Simulation summary

heazlewoodite (Ni₃S₂)
functional: optB88-vdW
enthalpy of formation: -0.4 eV atom⁻¹
expt.: formation enthalpy -51.6 kcal/mol (298 K)

1T-ZrS₂
functional: LDA
remark: of the electrons alone, at long wavelengths
refractive index: 3.36
double refraction: 0.894
expt.: refractive index 1.74 (at 589 nm, least principal value)

YbTe (space group Fm3̄m, no. 225)
functional: HSE06+D3
enthalpy of formation: -1.9 eV atom⁻¹

monoclinic LiBO₂
functional: LAK
calculated lowest direct bandgap: 6.13 eV
expt.: optical gap 7.56 eV (vacuum-UV transmission cutoff)

BiTeCl (space group P6₃mc, no. 186)
functional: r2SCAN+D4
volume per atom: 33 Å3/atom

Re₂P (space group Pnma, no. 62)
functional: optB88-vdW
single-crystal elastic constant C33: 479 GPa
single-crystal elastic constant C44: 194 GPa
single-crystal elastic constant C66: 168 GPa

dolomite CaMgC₂O₆ (space group R3̄, no. 148)
functional: RPBE
aggregate shear modulus: 39.7 GPa
aggregate Young's modulus: 102 GPa
isotropic Poisson's ratio: 0.280
single-crystal elastic constant C11: 169 GPa
single-crystal elastic constant C12: 56.3 GPa
single-crystal elastic constant C13: 43.6 GPa
expt.: shear modulus 45.7 GPa (295 K, Voigt-Reuss-Hill average of measured elastic constants), Young's modulus 116.6 GPa (dolomite), Poisson's ratio 0.3 (dolomite, isotropic polycrystal average), C11 205 GPa (dolomite), C12 71 GPa (dolomite, 298 K), C13 57.4 GPa (dolomite, 298 K)

forsterite (Mg₂SiO₄) (space group Pnma, no. 62)
functional: r2SCAN0
length of lattice vector a: 10.120 Å
unit cell dimension b: 5.937 Å
c-axis lattice parameter: 4.724 Å
expt.: a = 10.192, b = 5.978, c = 4.752 Å (diffraction, on the paper's own axes)

Li2In2GeSe6 (space group Cc)
functional: PBE
length of lattice vector a: 12.982 Å
unit cell dimension b: 7.619 Å
c-axis lattice parameter: 12.896 Å
lattice parameter β: 109.89 deg
expt.: a = 12.723, b = 7.453, c = 12.67 Å (single crystal, 296 K, single-crystal diffraction, on the paper's own axes)

antifluorite Mg2Ge (space group Fm-3m)
functional: BLYP
static dielectric constant κ: 27
expt.: static permittivity 21.7

diopside (MgCaSi₂O₆)
functional: HSEsol
enthalpy of formation: -3.1 eV atom⁻¹
expt.: formation enthalpy -3206.2 kJ/mol (diopside, 298 K)

SnGa₄S₇ (space group Pc, no. 7)
functional: r2SCAN+rVV10, corrected for spin-orbit coupling
calculated lowest direct bandgap: 2.99 eV
expt.: band gap 3.1 eV (monoclinic)

cubic SiP₂O₇ (space group Pa3̄, no. 205)
functional: LDA
enthalpy of formation: -2.7 eV atom⁻¹

InTiNi₂ (space group Fm3̄m, no. 225)
functional: MS2
length of lattice vector a: 6.045 Å
expt.: a = 6.099 Å (Cu2MnAl type)

In₂Te₃ (space group Imm2, no. 44)
functional: HSE06
volume per atom: 37 Å3/atom
expt.: In2Te3 (F-43m): volume 35.18 Å³/atom (diffraction)

Ba₅B₃O₉F (space group Pnma, no. 62)
functional: vdW-DF2
length of lattice vector a: 7.752 Å
unit cell dimension b: 15.283 Å
c-axis lattice parameter: 10.502 Å
expt.: a = 7.608, b = 14.83, c = 10.287 Å (orthorhombic, Sr5(BO3)3F type, Pnma setting, X-ray diffraction, on the paper's own axes)

ZnBaOS (space group Cmcm, no. 63)
functional: SCAN
volume per atom: 19 Å3/atom
expt.: volume 19.47 Å³/atom (240 K, diffraction)

Li₂MoO₆Te (space group P2₁/c, no. 14)
functional: PBE+D3
volume per atom: 12 Å3/atom
expt.: volume 12.17 Å³/atom (293 K, diffraction)

rock-salt EuS
functional: r2SCAN
single-crystal elastic constant C33: 144 GPa
single-crystal elastic constant C44: 30.1 GPa
single-crystal elastic constant C66: 30.1 GPa
expt.: C44 27.3 GPa (NaCl type, single crystal)

orthorhombic TiYO₃
functional: rVV10
enthalpy of formation: -3.4 eV atom⁻¹

CsCl-type CsBr (space group Pm-3m), on the r2SCAN+rVV10 structure
functional: mBJ
calculated lowest direct bandgap: 6.20 eV
expt.: band gap 7.3 eV (CsCl type, mostly low-temperature values)

Bi₂I₄O₁₃ (space group P2₁2₁2₁, no. 19)
functional: SCAN
length of lattice vector a: 5.734 Å
unit cell dimension b: 12.355 Å
c-axis lattice parameter: 16.917 Å
expt.: a = 5.683, b = 12.394, c = 16.849 Å (163 K, diffraction, on the paper's own axes)

1:2 ordered perovskite Ta₂MgBa₃O₉
functional: r2SCANh
calculated lowest direct bandgap: 4.92 eV

scheelite-type MoCaO₄
functional: HSEsol
aggregate shear modulus: 40.5 GPa
aggregate Young's modulus: 105 GPa
isotropic Poisson's ratio: 0.296
single-crystal elastic constant C11: 153 GPa
single-crystal elastic constant C12: 66.2 GPa
single-crystal elastic constant C13: 50.1 GPa
expt.: shear modulus 40 GPa, Young's modulus 103 GPa, Poisson's ratio 0.29, C11 144.7 GPa (tetragonal, single crystal, 298 K), C12 64.8 GPa (single crystal, 293 K), C13 44.6 GPa (single crystal)

AuSrSi₃ (space group I4mm, no. 107)
functional: r2SCANh
enthalpy of formation: -0.4 eV atom⁻¹

zinc-blende BSb
functional: rev-vdW-DF2
enthalpy of formation: 0.4 eV atom⁻¹

VEuO₄ (space group I4₁/amd, no. 141)
functional: r2SCAN+D3
enthalpy of formation: -3.0 eV atom⁻¹

Zn₂Ca (space group Imma, no. 74)
functional: LDA
length of lattice vector a: 4.440 Å
unit cell dimension b: 7.133 Å
c-axis lattice parameter: 7.217 Å
expt.: a = 4.591, b = 7.337, c = 7.667 Å (on the paper's own axes)

Sn₃Y₅ (space group P6₃/mcm, no. 193)
functional: r2SCAN+D3
length of lattice vector a: 8.918 Å
c-axis lattice parameter: 6.547 Å
expt.: a = 8.902, c = 6.536 Å (precipitate in Ti alloy)

Ni₂Si (space group Pnma, no. 62)
functional: r2SCAN
volume per atom: 11 Å3/atom
expt.: volume 10.87 Å³/atom (diffraction)

TlSe-type TlS
functional: HSEsol
volume per atom: 25 Å3/atom
expt.: volume 25.76 Å³/atom (diffraction)

perovskite CoKF₃ (space group Pm3̄m, no. 221)
functional: r2SCAN+D4
enthalpy of formation: -2.6 eV atom⁻¹